r2SCANh gives tetragonal Cu2BeGeS4 (I-42m, No. 121) (remark: without LO-TO splitting) a highest Γ-point phonon frequency of 554 1/cm. hybrid DFT (HSE06) gives chalcopyrite zinc germanium diphosphide (temperature: 600) a phonon thermal conductivity along c at 600 K from Boltzmann transport calculations with the HSE06 hybrid functional of 18.71 W m⁻¹ K⁻¹. DFT (r2SCAN) predicts that orthorhombic YPdGa (Pnma, No. 62) has a formation energy of -0.95 eV atom⁻¹. DFT (r2SCAN) predicts that BaAl12O19 (P63mc) has a phonon mean free path at which the normalized cumulative κL reaches 0.5 (BTE with r2SCAN, T = 300 K) of 42.9 nm and a four-phonon (4ph) share of scattering among the phonons responsible for heat transport at 300 K from the Peierls–Boltzmann equation in r2SCAN of 2.6 %. Boltzmann equation in r2SCAN+rVV10 predicts that CuCd2GaSe2S2 (Cm) has a ratio of coherence conductivity κc to total lattice thermal conductivity κL at 300 K (BTE with the r2SCAN functional) of 8.90 % and a mean relative phonon linewidth at 300 K (BTE, r2SCAN) of 6.44 %. DFT (r2SCAN) gives hexagonal Hf5Ge3(10-10) (P6_3/mcm, No. 193) a surface energy of 1.90 J m⁻². Boltzmann equation in PET-MAD, on a structure that the potential relaxed and DFT didn't, with Al's mass set to 115 predicts that AlSiSe3 (P-31m) (temperature: 300, grain: 20, mass of: Al, mass: 115.0) has a coherence fraction κC/κL at 300 K (MLIP, BTE, one element's mass changed) of 3.45 %, a four-phonon scattering fraction for heat-carrying phonons at 300 K (BTE, MLIP, one element's mass changed) of 4.5 %, a phonon mean free path at 50% cumulative lattice thermal conductivity at 300 K (BTE, machine-learning potential, one element's mass changed) of 49.5 nm, an a-axis lattice thermal conductivity at 300 K (BTE, machine-learned potential, atomic mass of one element modified) of 5.14 W m⁻¹ K⁻¹, a κL along b at 300 K (BTE, MLIP, one element's mass modified) of 5.14 W m⁻¹ K⁻¹ and a MLIP-based κph parallel to c at 300 K from the Peierls–Boltzmann equation, with one element assigned a different atomic mass of 1.29 W m⁻¹ K⁻¹. the Bethe-Salpeter equation (on r2SCAN's bands) predicts that trigonal Ho2O2Se (P-3m1, No. 164) has a Bethe-Salpeter binding energy Eb of the first singlet exciton of 0.204 eV and an offset above S1 of the lowest singlet exciton that is not optically dark of 0.000 meV. r2SCAN+D4 predicts that rhombohedral Sc2CI2 (R-3m, No. 166) has an average volume per atom of 23.4 Å3/atom. r2SCAN+rVV10, for the best-conducting or the mean polarisation predicts that LiSc4O5 (I4/m) has a lowest plasmon energy for the most conductive or the average polarisation of 3.29 eV. r2SCAN+rVV10 predicts that Nb3Cu2 (I4/mmm) has a Drude plasma frequency for E ∥ a of 5.28 eV, a plasma frequency for light polarized along b of 5.28 eV, a ħω_p,c of 4.36 eV and a ħω_p (largest principal component) of 5.28 eV. DFT (r2SCAN) predicts that the (102) surface of Zr3Ru (P4/mmm) has a surface energy of 1.75 J m⁻². r2SCAN+rVV10 predicts that tetragonal Zn2SiSe4 (I-4, No. 82) has a net magnetization of 0.00 μB per atom. hybrid DFT (HSE06) predicts that monoclinic CdRuO4 (P2/c, No. 13) has a calculated bandgap of 1.20 eV. an optimally tuned hybrid (PBE-based, with a spin-orbit correction) gives tetragonal hafnium germanate (HfGeO4) (I4_1/a, No. 88) a calculated difference between the minimum direct gap and the fundamental gap with the optimally tuned hybrid functional of 0.15 eV. Boltzmann equation in r2SCAN+U predicts that orthorhombic Cu2NiO3 (Pmmn, No. 59) (remark: without scattering by spins) has a lattice thermal conductivity anisotropy κ_max/κ_min at 300 K (r2SCAN+U, BTE) of 1.64, a minimum over directions of the lattice thermal conductivity κl at 300 K from Boltzmann transport using r2SCAN with a Hubbard U correction of 14.59 W m⁻¹ K⁻¹ and a mean phonon thermal conductivity κph at 300 K calculated using r2SCAN with a Hubbard U correction of 19.4 W m⁻¹ K⁻¹. DFT (r2SCAN) gives monoclinic MnFeSi2 (P2_1, No. 4) an average volume per atom of 11.4 Å3/atom. hybrid DFT (HSE06) gives MgCrO4 (Cmcm) an average volume per atom of 12.2 Å3/atom. Measurements on MgCrO4 (Cmcm) find a volume of 11.78 Å³/atom (diffraction). DFT (r2SCAN) predicts that rhombohedral Nb3Mo3SnGe(10-10) (R3, No. 146) has a surface energy of 2.41 J m⁻². DFT (r2SCAN) gives monoclinic NiVO4 (C2/c, No. 15) a maximum local magnetic moment of 0.89 μ_B, a saturation magnetization of 0.00 T and a magnetic energy difference ΔE = E_other − EFM (lowest-energy other order) of -2 meV per magnetic atom. hybrid DFT (HSE06) predicts that GaAlTe2 (P-6m2) has an average volume per atom of 33.6 Å3/atom. r2SCAN+U predicts that double perovskite Sr2CoTeO6 (remark: without scattering by spins) has a r2SCAN+U phonon thermal conductivity in the a direction at 300 K from Boltzmann transport theory of 2.79 W m⁻¹ K⁻¹, a b-axis lattice thermal conductivity κl at T = 300 K from Boltzmann transport theory at the r²SCAN+U level of 2.68 W m⁻¹ K⁻¹, a c-axis lattice thermal conductivity at 300 K from the Boltzmann transport equation with r2SCAN+U of 2.66 W m⁻¹ K⁻¹, a maximum directional κL at 300 K from the r2SCAN+U phonon Boltzmann transport equation of 2.81 W m⁻¹ K⁻¹ and a κl,avg (300 K, isotopically pure, BTE, r²SCAN+U) of 2.65 W m⁻¹ K⁻¹. first-order quasi-harmonic phonons in HSE06 (with r2SCAN's k-mesh correction) predicts that cubic ordered Hg0.25Cd0.75Te (P-43m, No. 215) has a quasi-harmonic atomic volume at 300 K (HSE06) of 35.58 Å3/atom and an absolute ratio of negative- to positive-Grüneisen mode contributions to thermal expansion at 300 K (HSE06) of 32 %. hybrid DFT (HSE06) predicts that rocksalt-derived Mg2NbN3 (C2/m, No. 12) has an average volume per atom of 10.3 Å3/atom. hybrid DFT (HSE06) gives tetragonal CdZnSi2P4 (I-4, No. 82) a calculated Eg (direct) of 2.12 eV, a D_calc of 3.69 g/cm3 and an E_compound − E_competing phases of 11 meV per atom. hybrid DFT (HSE06) gives monoclinic AgHg2InS4 (Cm, No. 8) a κph(300 K) along a from HSE06 Boltzmann transport calculations of 0.54 W m⁻¹ K⁻¹, a lattice thermal conductivity κb at 300 K from HSE06 BTE calculations of 0.83 W m⁻¹ K⁻¹, a phonon thermal conductivity along c at 300 K from Boltzmann transport calculations with the HSE06 hybrid functional of 0.46 W m⁻¹ K⁻¹, a cutoff MFP giving half of the total lattice thermal conductivity at 300 K by the BTE with the HSE06 hybrid functional of 6.1 nm, a direction-averaged LTC in the isotopically pure limit at 300 K (phonon BTE at the HSE06 level) of 0.62 W m⁻¹ K⁻¹ and a τ_4ph⁻¹/τ_tot⁻¹ for heat-carrying phonons at T = 300 K (HSE06, Boltzmann equation) of 32.0 %. hybrid DFT (HSE06) gives CuAlGeS4 (I-4) a calculated bandgap of 2.96 eV. r2SCAN+rVV10 predicts that rhombohedral Sc3AlO6 (R-3, No. 148) has a formation energy of -3.78 eV atom⁻¹. DFT (r2SCAN) gives rhombohedral ferric fluoride (R-3c, No. 167) (temperature: 300, grain: 20) (remark: without scattering by spins) a phonon thermal conductivity κph in the direction where it is highest, from the Boltzmann equation with r2SCAN at 300 K of 7.21 W m⁻¹ K⁻¹, a lattice contribution to the thermal conductivity at 300 K (directional average, single isotope per element, r2SCAN + BTE) of 5.71 W m⁻¹ K⁻¹, a lattice thermal conductivity along the a axis at 300 K from the Boltzmann transport equation with r2SCAN of 4.96 W m⁻¹ K⁻¹, a BTE-calculated b-direction phonon thermal conductivity κph at 300 K in r2SCAN of 4.96 W m⁻¹ K⁻¹ and a lattice thermal conductivity along [001] at 300 K obtained by solving the BTE with r2SCAN force constants of 7.21 W m⁻¹ K⁻¹. r2SCAN+U predicts that rhombohedral Mg2Mn3O8 (R-3m, No. 166) has a net magnetization of 0.69 μB per atom. r2SCAN+rVV10 predicts that rhombohedral ordered Sn0.5Ge0.5Te (R3m, No. 160) has a net magnetization of 0.00 μB per atom. DFT (r2SCAN) gives tetragonal TbTiSi (P4/nmm, No. 129) an average volume per atom of 20.8 Å3/atom. Experimentally, TbTiSi (P4/nmm) has a volume of 20.44 Å³/atom (diffraction).